Q: What does vdW-DF3-opt2 give for BHS in R3m?
A: The energy of formation is -0.35 eV per atom.

Experiment gives La2O2S (P-3m1) a formation enthalpy of -1724 kJ/mol (powder, average of compiled experimental values).
Q: What does r²SCAN give for La2O2S in Amm2?
A: The energy of formation is -3.39 eV per atom.

Task: estimate the r²SCAN result for ordered Ga0.75Al0.25 in Pm-3m.
Answer: energy of formation 0.13 eV per atom

Task: estimate the r²SCAN result for ZnBe3Te4 in C2.
Answer: energy of formation -0.48 eV per atom

Q: What does r²SCAN give for VTiGdSrO6 in P2_1?
A: The energy of formation is -3.34 eV per atom.

Task: estimate the r²SCAN result for K4PbGe3 in P-4b2.
Answer: energy of formation -0.29 eV per atom

Task: estimate the r²SCAN result for Zr2MnNi3Sb3 in Imm2.
Answer: energy of formation -0.63 eV per atom

Task: estimate the r²SCAN+rVV10 result for ordered Mg0.5Cd0.5Sb2 in C2.
Answer: energy of formation -0.14 eV per atom

Task: estimate the r²SCAN+rVV10 result for In3Li2NaSe3S3 in P31m.
Answer: energy of formation -1.02 eV per atom

Task: estimate the r²SCAN+rVV10 result for AlIn2AsSe3 in P222_1.
Answer: energy of formation -0.69 eV per atom

Q: What does r²SCAN give for Cu2WTe4 in I-42m?
A: The energy of formation is -0.09 eV per atom.

Q: What does r²SCAN give for Sn2Ta2O7 in Fd-3m?
A: The energy of formation is -2.36 eV per atom.

Q: What does B3LYP give for CaGe3Se4 in Cm?
A: The energy of formation is -0.73 eV per atom.

Task: estimate the r²SCAN result for ZrO3 in P2_1/m.
Answer: energy of formation -2.60 eV per atom

Q: What does r²SCAN give for Al8Bi3La5O24 in R3?
A: The energy of formation is -3.10 eV per atom.

Q: What does r²SCAN give for Rb2SrBeI4Br2 in Cmc21?
A: The energy of formation is -1.61 eV per atom.

Q: What does r²SCAN give for Sc2AuLaTe6 in Cmc2_1?
A: The energy of formation is -1.12 eV per atom.

Q: What does r²SCAN give for CuPSe in Pnma?
A: The energy of formation is -0.18 eV per atom.

Measurements on B2O3 (phase not stated) find a formation enthalpy of -1273 kJ/mol, or -2.639 eV/atom (298 K).
Q: What does r²SCAN+rVV10 give for β-B2O3 in Cmc2_1?
A: The energy of formation is -2.56 eV per atom.

Q: What does r²SCAN+rVV10 give for GaAgK2As2 in Ibam?
A: The energy of formation is -0.48 eV per atom.

Measurements on Ga2O3 (monoclinic, C2/m) find a formation enthalpy of -1089.1 kJ/mol (298 K).
Task: estimate the HSE result for alpha-Ga2O3 in R-3c.
Answer: energy of formation -1.93 eV per atom

Q: What does r²SCAN give for Ca3MgB8O16 in P21?
A: The energy of formation is -2.85 eV per atom.

Task: estimate the r²SCAN result for SnKS2Cl in Pnma.
Answer: energy of formation -1.15 eV per atom

Q: What does r²SCAN give for YC in C2/m?
A: The energy of formation is -0.38 eV per atom.